1. Sm2SiO4Se [Pbcm], temperature: 300: DFT (PBEsol) c-axis lattice thermal conductivity at 300 K (BTE, PBEsol) 2.05 W/(m K)
2. CsPt2Se3 [R-3m]: DFT (r2SCAN) net magnetic moment μ 0.00 μ_B/atom
3. BaCa2(AsO4)2 [R-3]: hybrid DFT (HSE06) computed electronic band gap 6.02 eV
4. chalcopyrite MgSnAs₂: ensemble Monte Carlo (on r2SCAN's valleys corrected by HSE06) maximum electron drift velocity 1.96 10⁷ cm/s, mean electron velocity over the first 50 nm of travel (E = 100 kV/cm) 4.49 10⁷ cm/s, drift velocity of electrons in an electric field of 100 kV/cm 0.52 10⁷ cm/s
5. CaV₄O₆ [Cmcm]: hybrid DFT (HSE06) computed Eg (direct) 0.59 eV
6. Ba₂YInTe₅ [Cmc2₁], temperature: 800: Boltzmann equation in the hybrid HSE06 average phonon linewidth-to-frequency ratio at 800 K from the Boltzmann transport equation with HSE06 7.50 %
7. CuV₂O₆(100) surface [P1̄]: r2SCAN+U specific surface energy 0.54 J/m²
8. Ruddlesden-Popper Ba₂ZrO₄ [I4/mmm]: r2SCANh computed electronic band gap 4.46 eV
9. La₅IrSe₄ [I4/m]: DFT (r2SCAN) crystallographic density Dx 6.96 g cm⁻³, decomposition energy (negative if stable) 10 meV/atom, cohesive energy of the solid 5.66 eV per atom, density of states at the Fermi level 0.88 per eV per atom
10. ZnAlSbTe [R3m]: hybrid DFT (HSE06) enthalpy of formation -0.44 eV per atom
11. m-Nb₁₂O₂₉: DFT (r2SCAN) compression modulus 169 GPa
12. YO [R3̄m]: DFT (r2SCAN) crystallographic density Dx 4.82 g cm⁻³, decomposition energy (negative if stable) 88 meV/atom, cohesive energy of the solid 6.62 eV per atom, density of states at the Fermi level 0.18 per eV per atom
13. AgCuCdSnS₄ [I4̄]: hybrid DFT (HSE06) computed Eg (direct) 1.19 eV, computed fundamental gap including spin–orbit effects 1.17 eV, crystallographic density Dx 4.78 g cm⁻³, decomposition energy (negative if stable) 6 meV/atom
14. Mg₃NiO₄ [I4/mmm]: r2SCAN+U computed electronic band gap 4.09 eV
15. NaSb [P21/c]: Boltzmann equation in r2SCAN off-diagonal fraction κOD/κL at 300 K (BTE, r2SCAN) 18.75 %, lattice thermal conductivity anisotropy ratio κ_max/κ_min at 300 K (BTE, r2SCAN) 1.97, κ_lat along the lowest-conductivity axis (T = 300 K, BTE, r²SCAN) 0.53 W/(m K), r2SCAN BTE mode-averaged phonon linewidth normalized by frequency at 300 K 5.66 %, mean κ_lat at T = 300 K obtained by solving the phonon Boltzmann equation with r2SCAN force constants 0.72 W/(m K)
16. Ca₂In₂S₅ [P3̄m1]: optB86b-vdW computed electronic band gap 0.65 eV
17. CeMn₄Al₈ [I4/mmm]: DFT (r2SCAN) net magnetic moment μ 0.00 μ_B/atom
18. Hg₃HfS₂Cl₆ [P2₁/c]: HSE06, with r2SCAN's spin-orbit correction computed absorber energy bandgap (Eg) in the photodiode 4.03 eV
19. Sc₃SnN [Pm3̄m]: DFT (r2SCAN) enthalpy of formation -1.29 eV per atom
20. huanzalaite (MgWO₄): DFT (r2SCAN) average volume per atom 10.9 A^3/atom [observed: volume = 10.98 Å³/atom (diffraction)]
21. Ga₄GeSb₂Te(101) surface [I4̄2m]: DFT (r2SCAN) specific surface energy 0.64 J/m²
22. Sc6GeTe5 [C2/m]: r2SCAN+rVV10, for the best-conducting or the mean polarisation (remark: above a zero of ε1 at 1.26 eV that is too damped to count) lowest plasmon excitation energy (polarization-averaged or polarized along the best-conducting direction) 16.62 eV
23. Mg2CdZn2Te5 [C2], (30-1) surface: r2SCAN+rVV10 ionization energy 5.70 eV
24. omega-IrCu₂Al₇: r2SCAN, for the best-conducting or the mean polarisation (remark: above a zero of ε1 at 0.99 eV that is too damped to count) lowest plasmon excitation energy (polarization-averaged or polarized along the best-conducting direction) 17.51 eV